{"formula": "zinc telluride", "xc": "DFT-PBEsol", "formation energy [eV per atom]": -0.4, "experimental value": "formation enthalpy = -28.1 kcal/mol (298 K)"}
{"formula": "Cs3Nb2AsSe11", "sg": "Cc", "xc": "HSE06+D3", "volume [Å³ per atom]": 29, "experimental value": "volume = 31.08 Å³/atom (diffraction)"}